I4Zr (P-43m, No. 215) (-1% (001) biaxial strain) was studied in PBE0@PBE, where its calculated electronic band gap equals 4.33 eV.
AlGaSb2 (P3m1, No. 156) ([1-100] axis strained uniaxially by +0.5%) was studied in LDA (remark: doubtful: the gap is so narrow that the bands may be crossed or inverted), where its calculated electronic band gap equals 0.13 eV.
Within LAK, Mg2Ni (I4/mcm, No. 140) (at 20 GPa) is found to have a calculated electronic band gap of 0.00 eV.
Within PBE, Rb2Hf2O5 (P4/mmm) is found to have a calculated electronic band gap of 1.98 eV.
GeN8PbSi4 (F-43m, No. 216) was studied in B3LYP, where its calculated electronic band gap equals 3.68 eV.
Experimentally, PbTe (Fm-3m) has a band gap of 0.31 eV (cubic, 298 K). rock-salt PbTe was studied in PBE0@PBE, where its calculated electronic band gap equals 1.51 eV.
Within PBE0@PBE, CsKCl2 (R-3m) (+1% biaxial strain in the (0001) plane) is found to have a calculated electronic band gap of 7.07 eV.
half-Heusler TiPtSn (F-43m) (-3% biaxial strain in the (001) plane) was studied in PBE, where its calculated electronic band gap equals 0.71 eV.
Within WC, Ga4Mo (Immm, No. 71) is found to have a calculated electronic band gap of 0.00 eV.
Within HSE06, MgO8SiTa2 (P2, No. 3) is found to have a calculated electronic band gap of 4.96 eV.
Within SCAN, CdMg2O4Zn (P3m1, No. 156) (-2% (11-20) biaxial strain) is found to have a calculated electronic band gap of 1.35 eV.
As measured, Cd0.5Zn0.5S0.5Se0.5 (wurtzite, P63mc) has a band gap of 2.45 eV (film, 300 K, optical transmission). Within PBEsol, CdSSeZn (Pmm2, No. 25) (+2.25% biaxial strain parallel to (100), zero out-of-plane strain) is found to have a calculated electronic band gap of 0.69 eV.